At the SCAN+rVV10 level, Cu3Nb4 (space group P6/mmm, no. 191) (remark: doubtful: the cell isn't fully relaxed) shows a density of states within about 0.2 eV of the Fermi level of 0.818 states/eV per atom.
At the r2SCAN level, As4SiSnZn2 (space group I-4, no. 82) shows a lattice constant a of 5.732 Å, a lattice constant c of 11.36 Å, a density of 5.137 g/cm³ and a mean distance to the nearest neighbour of 2.426 Å.
According to HSE06, Mg4SSe6Sn4Te (space group Cm, no. 8) (at the lattice parameters of Mg4Zn4TeSSe6) has a calculated smallest direct gap of 0.941 eV.
At the mTASK level, CInMoTi (space group P63mc, no. 186) shows a density of states within about 0.2 eV of the Fermi level of 0.358 states/eV per atom.
According to mBEEF, In4Ga2Te3Se3 (space group P3m1) has a hole mass (harmonic mean over directions) of 0.252 m_e.
At the r2SCAN level, C6N6Na2Pt (space group P-31m, no. 162) (+1.5% biaxial strain parallel to (0001), zero out-of-plane strain) shows a mean electron effective mass of 3.55 m_e.
At the LDA (VWN) level, scandium monotelluride (space group P63/mmc, no. 194) (+2% biaxial strain parallel to (0001), zero out-of-plane strain) shows a density of states within about 0.2 eV of the Fermi level of 0.669 states/eV per atom.
At the r2SCAN level, Pt4W (space group I4/m, no. 87) shows a density of states within about 0.2 eV of the Fermi level of 0.810 states/eV per atom.
At the rVV10 level, C8H7ClO2Ru (space group P-1, no. 2) (remark: doubtful: the cell isn't fully relaxed) shows a volume of 12 Å³/atom.
At the r2SCAN level, CdMgTe3Zn (space group P63mc, no. 186) shows a formation energy of -0.7 eV/atom.
At the PBEsol level, Mn5Co6Ga (space group Cmmm) shows a bulk modulus of 228 GPa.
According to LDA, Fe2Al3 (space group P-3m1) (remark: not the ground state; doubtful) has a bulk modulus of 88 GPa.
According to MACE-MPA-0 (machine-learned potential), AlCo2Sn2 (space group P-3m1, no. 164) has a shear modulus (Hill average) of 60.09 GPa, a Young's modulus (Hill average) of 156.4 GPa, an elastic constant C11 of 204.6 GPa, an elastic constant C12 of 99.67 GPa, an elastic constant C13 of 85.19 GPa and an elastic constant C33 of 232.2 GPa.
According to GLLB-SC, elemental sulfur (space group P21/c, no. 14) (under an applied pressure of 4 GPa) (remark: doubtful) has a mean electron effective mass of 1.05 m_e.
At the r2SCAN level, CaAl2O4 (space group P21/m) shows a volume of 10 Å³/atom. Experimentally, CaAl2O4 (P21/c) has a volume of 12.76 Å³/atom (diffraction).
According to HSE06, FeGaMnW (space group F-43m, no. 216) (remark: doubtful) has a calculated smallest direct gap of 1.019 eV.